Computed values

With GGA-PBE, we obtain for bcc Ti (remark: doubtful: the cell is unstable against strain in DFT) an elastic modulus C11 of 93.19 GPa, an elastic modulus C12 of 113.7 GPa and an elastic modulus C44 of 41.79 GPa.
With PBE+U, we obtain for the titanium oxide TiO2 (Fd-3m) a calculated minimum vertical band gap of 3.468 eV. In experiments on TiO2 (anatase, I41/amd), the smallest direct gap is 3.5 eV.
With GGA-PBEsol, we obtain for the Au-Pd-Cu-Al compound Au3Pd2Cu2Al2 (P3m1) a density of 12.25 g cm⁻³, a nearest-neighbor distance averaged over all atoms of 2.577 angstrom, an a of 4.328 angstrom, a c lattice constant of 8.225 angstrom and a Pd-site bond length averaged over the 14 nearest neighbours of 2.824 angstrom.
Calculations on the lutetium scandium aluminum oxide Lu2ScAlO6 (I4/m) with r²SCAN yield an a of 5.369 angstrom, a c lattice constant of 7.602 angstrom, a density of 7.847 g cm⁻³, a nearest-neighbor distance averaged over all atoms of 1.967 angstrom, a shortest O–neighbor distance in the first coordination shell of 1.813 angstrom and a maximum first-shell O–neighbour separation r_max of 2.311 angstrom.
Calculations on BaTiO3 (Amm2) (+1.5% biaxial strain in the (001) plane) with HSE yield a calculated minimum vertical band gap of 4.377 eV. Experiment gives unstrained BaTiO3 (P4mm) a smallest direct gap of 3.05 eV (298 K, optical absorption).
Calculations on the titanium niobium oxide TiNbO4 (I-4m2) (-0.8% axial strain in the [110] direction) with r²SCAN yield an avg. transverse strain εT of 0.345 %.
Calculations on Ga6AlN3As4 (R3m) with r2SCAN+D3(BJ) yield an average volume per atom of 17.4 Å3/atom.
With GGA-PBEsol, we obtain for the Cu-Co-Ni compound CuCo2Ni (P-6m2) a density of states within about 0.2 eV of the Fermi energy of 0.908 states/eV per atom, a mean Fermi velocity ⟨vF⟩ of 3.206 10⁵ m/s, a spin polarization near EF of -64.24 %, a maximum local spin moment of 1.620 μ_B, a polarization-averaged intraband plasma energy of 6.126 eV and an in-plane Drude plasma frequency of 6.399 eV.
Calculations on the Pd-Ag-Cu-In compound Pd3AgCuIn (P-6m2) (pressurized to 2.5 GPa) with SevenNet-0 (machine-learned potential) yield an average volume per atom of 15.9 Å3/atom.
Calculations on the lithium gallium molybdenum oxide LiGaMo2O8 (P-1) ((010) biaxial strain, ε = -3.6%) with r²SCAN yield an a of 6.478 angstrom, a density of 4.413 g cm⁻³, a nearest-neighbor distance averaged over all atoms of 1.798 angstrom, a shortest Li–neighbor distance in the first coordination shell of 1.916 angstrom and a maximum first-shell Li–neighbour separation r_max of 2.230 angstrom. When LiGaMo2O8 (P-1) is measured, a = 6.723, b = 7.098, c = 7.258 Å (single crystal, 293 K, single-crystal diffraction, on the paper's own axes). When unstrained LiGaMo2O8 (phase not stated) is measured, the density is 4.13 g/cm³ (single crystal).
With GGA-PBE, we obtain for Ba3CaCl8 (Pm-3m) an electron band mass of 0.59 m_0.
With GFN1-xTB (tight binding), we obtain for the tungsten sulfide WS3 (Imma) ((010) biaxial strain, ε = +2%) a calculated electronic band gap of 0.00 eV.
With PBE0@PBE, we obtain for GeSi2O6 (C222) (+3% [010] uniaxial strain, lateral dimensions fixed) a calculated minimum vertical band gap of 7.168 eV.
With r²SCAN, we obtain for Ba3Zr2TiO9 (P4/mmm) (+0.5% uniaxial strain along [110]) an avg. transverse strain εT of -0.120 %.
With r²SCAN, we obtain for the lead hafnium oxide PbHfO3 (Amm2) an electron band mass of 0.34 m_0.
Calculations on the lead tin titanium oxide Pb2SnTiO6 (I4/m) with GGA-PBE yield an a of 5.691 angstrom, a c lattice constant of 8.164 angstrom, a density of 8.503 g cm⁻³, a nearest-neighbor distance averaged over all atoms of 2.131 angstrom, a shortest Sn–neighbor distance in the first coordination shell of 2.086 angstrom and a maximum first-shell Sn–neighbour separation r_max of 2.092 angstrom.
With PET-OMat-S (machine-learned potential), we obtain for the Mn-Fe-Ni compound MnFe2Ni3 (P2/m) an average volume per atom of 11.4 Å3/atom.
Calculations on L10 MnGa with GGA-PBE yield an average volume per atom of 13.5 Å3/atom.
With MACE-MPA-0 (machine-learned potential), we obtain for LaBi3O8 (Cm) an average volume per atom of 15.5 Å3/atom.
Calculations on the potassium niobium oxide KNbO3 (Amm2) with GLLB-SC yield a calculated electronic band gap of 4.11 eV.
Calculations on the indium carbide InC (P6_3/mmc) with r²SCAN (remark: without LO-TO splitting) yield an ω_max(Γ) of 477 cm⁻¹.
With r2SCAN+D3(BJ)-ATM+SOC, we obtain for cubic NaTaO3 (remark: doubtful) an orientationally averaged effective hole mass (harmonic average) of 1.595 m_0.
With GGA-PBE, we obtain for the hafnium sulfide HfS2 (Fd-3m) ((111) biaxial strain, ε = -2%) an orientationally averaged effective hole mass (harmonic average) of 0.420 m_0, an energy relative to the unstrained structure of 6.699 meV/atom and a direction-averaged in-plane stress σip (positive for tension) of -2.287 GPa.
With GGA-PBEsol, we obtain for the tantalum oxide Ta2O5 (Cmmm) a calculated electronic band gap of 2.13 eV. In the lab, Ta2O5 (orthorhombic) shows a band gap of 4.1 eV.